Simulation summary

PET-OMat-S (machine-learned potential) predicts that the (110) surface of Fe2CoPd (P4/mmm) (7.6 Å film) has a surface energy γ of 1.99 J m⁻².
PBEsol gives the (11-20) surface of wurtzite GaAs (P63mc) (4.0 Å film) a surface energy γ of 0.53 J m⁻². Experiment gives GaAs (F-43m) a surface energy of 0.87 J/m² ((110) face, fracture energy, fracture experiments).
PBE gives titanium tantalum silicide (TiTaSi₄) (F222) an a of 4.813 Å, a length of lattice vector b of 8.327 Å and a c-axis length of 8.635 Å.
PBE predicts that Ni (I4/mmm) (under +1.5% of biaxial strain in the (001) plane) has a mean density of states in a window of roughly ±0.4 eV centred on EF of 1.579 states/eV per atom, a spin polarization around the Fermi energy of -67.04 % and a maximum site-projected spin moment of 0.628 Bohr magnetons. In the lab, unstrained Ni (Fm-3m) shows an ordered moment of 0.6 μB (for Ni, reduced to saturation at 0 K).
PBE+D3(BJ) predicts that a sheet of 1T-NbSe₂ (layer count 3) has a nearest-neighbor distance averaged over all atoms of 2.597 Å, a vertical distance between the top and bottom atoms of 15.62 Å and a mean spacing of neighbouring layers of 6.119 Å.
PBE gives the Mgᵢ⁰ defect in magnesium oxide (MgO) (P4₂/mnm) (32-atom simulation cell) a calculated max. energy gap near EF of 2.707 eV and a calculated gap between the highest occupied and lowest unoccupied levels of 0.654 eV. As measured, undoped MgO (rock salt, Fm-3m) has a band gap of 7.83 eV.
HSE06+D3(BJ)-ATM gives chalcopyrite-type N₂NaP(110) surface (t_film = 10.5 Å) an IP of 6.08 eV.
PBEsol predicts that α-PbO2-type O₂Sn(001) surface (Pbcn) (t_film = 5.3 Å) has an IP of 7.40 eV. When O2Sn (P42/mnm) is measured, the ionisation energy is 8.6 eV.
PBEsol gives Ta₃Al₅ intermetallic (P4/mmm) an a of 3.940 Å and a c-axis length of 8.263 Å.
PBEsol predicts that GeLaNi₂Si (Fmm2) has an average volume per atom of 16.4 Å³ per atom.
PW91 gives Li₃Al₂ intermetallic (R3̄m) a mean density of states in a window of roughly ±0.4 eV centred on EF of 0.194 states/eV per atom.
LDA gives the (001) surface of CoCu₂ intermetallic (I4/mmm) (t_film = 22.0 Å) (remark: doubtful: it includes the strain energy of another functional's geometry) a surface energy γ of 2.05 J m⁻².
PBE+D4 predicts that CeCuBi intermetallic (F4̄3m) (remark: doubtful) has a mean density of states in a window of roughly ±0.2 eV centred on EF of 2.502 states/eV per atom and a spin polarization around the Fermi energy of 67.08 %.
HSE06@PBE gives the (11-20) surface of CaCd2As2 (P-3m1) (4.5 Å film) an IP of 5.06 eV.
PBEsol gives CFKO₃Sr (P6̄m2) an a of 5.230 Å and a c-axis length of 4.686 Å. In experiments on CFKO3Sr (P-6m2), a = 5.26, c = 4.696 Å.
r2SCAN gives tantalum iron bismuth antimonide (Ta₂Fe₂BiSb) (P4̄m2) a direction-averaged hole mass mh (harmonic mean) of 0.911 m0 and a mixing energy relative to TaFeSb and TaFeBi in the F4̄3m structure of 5.334 meV/atom.
PBEsol+U predicts that the As_S defect in a sheet of copper tungsten sulfide (Cu₂WS₄) (As doping level: 25%) (remark: doubtful: the moment doesn't fit the electron count, so bands are partly filled on this k-mesh) has a calculated max. energy gap near EF of 1.192 eV and a calculated gap between the highest occupied and lowest unoccupied levels of 0.000 eV.
PBE predicts that In(001) surface (Im3̄m) (t_film = 11.5 Å) has a work function Φ of 3.77 eV. Measurements on In (tetragonal, I4/mmm) find a work function of 4.12 eV.
PBEsol0 predicts that scandium bismuth iron oxide (ScBi₂FeO₆) (R3) (remark: not the ground state) has a calculated max. energy gap near EF of 4.208 eV, a calculated gap between the highest occupied and lowest unoccupied levels of 4.208 eV and a maximum site-projected spin moment of 3.976 Bohr magnetons.
PBEsol predicts that the (100) surface of tantalum niobium vanadium carbide (TaNb₃V₂C₆) (C2/m) (t_film = 4.6 Å) has a nearest-neighbor distance averaged over all atoms of 2.079 Å, a slab thickness between the outermost nuclei of 3.136 Å and a min. internuclear distance of 1.994 Å.
PBE+D3(BJ) predicts that the N_Se defect in 1T-HfSe₂ (1 in every 18 substituted) has an a of 3.687 Å, a c-axis length of 6.100 Å, an average distance from the impurity site to the 3 nearest atoms of 2.041 Å and a volume change per atom of -2.329 %.
PBEsol gives the O_N defect (site 3 of 4) in scandium indium nitride (ScInN₂) (P2/m) (1 in every 12 substituted) a substitution energy of -2.02 eV.
HSE06@PBE gives OSZr(001) surface (P2₁3) (t_film = 11.3 Å) a calculated energy band gap of 3.17 eV.
PBE predicts that nickel oxide (NiO) (Fm3̄m) (remark: not the ground state) has a theoretical density of 6.884 g/cm3. Experimentally, NiO (Fm-3m) has a density of 6.898 g/cm³ (bunsenite).
LDA gives the (11-20) surface of NiPt (R-3m) (9.4 Å film) a work function Φ of 4.89 eV.
HSE03 gives BiO₅P (Cc) a calculated max. energy gap near EF of 3.239 eV and a calculated gap between the highest occupied and lowest unoccupied levels of 3.239 eV.
GFN1-xTB (tight binding) gives the V_Sn⁰ defect in alpha-Sn (Fd3̄m) (32-atom supercell, elemental reference states) an energy of formation of 1.36 eV. In the lab, Sn (I41/amd) shows a vacancy formation energy of 0.5 eV (positron annihilation).
HSE06 gives the Ag_Zn defect in magnesium zinc oxide (Mg₃ZnO₄) (Pm3̄m) (1 in every 4 substituted) (remark: doubtful) a total spin magnetic moment of the cell of 0.000 Bohr magnetons and a maximum site-projected spin moment of 0.000 Bohr magnetons.
HSE06+D3(BJ) gives Cu substituting for Zn in a sheet of MgZnCl4 (16.7% Cu) a calculated max. energy gap near EF of 3.224 eV, a calculated gap between the highest occupied and lowest unoccupied levels of 2.611 eV, a total spin magnetic moment of the cell of 1 Bohr magnetons and a maximum site-projected spin moment of 0.682 Bohr magnetons.
r2SCAN predicts that magnesium cobalt phosphide (MgCo₆P₄) (P6̄m2) has a mean density of states in a window of roughly ±0.4 eV centred on EF of 0.543 states/eV per atom.
PBEsol gives the (11-20) surface of wurtzite InN (P63mc) (3.5 Å film) a surface energy γ of 1.23 J m⁻².
PBE gives the Hᵢ⁰ defect in AgGa₂ intermetallic (P4/mmm) (24-atom simulation cell) a mean density of states in a window of roughly ±0.4 eV centred on EF of 0.312 states/eV per atom.